Calculated properties

Compound, Symmetry, Functional, Remark, Cell volume per atom [A^3/atom], observed
CaIrO3, Cmcm, PBEsol, doubtful, 11.1, "volume = 11.34 Å³/atom (298 K, diffraction)"